First-principles data

At the DFT-PBEsol level, Ga4InP3As2 [R3m] shows a computed smallest direct gap of 0.715 eV.

According to MACE-MPA-0+D3(BJ) (machine-learned potential), GaIn2ScO6 [R3] (under uniaxial strain of -0.8% in the [11-20] direction) has a volume of 12 Å³/atom.

In experiments on Al (Fm-3m), the volume is 16.60 Å³/atom (diffraction). At the SevenNet-l3i5 (machine-learned potential) level, aluminium shows a volume of 16 Å³/atom.

At the DFT (LDA) level, W2SSeTe2 [P3m1] (at 1 gigapascals) shows a hole mass (harmonic mean over directions) of 0.924 m_e.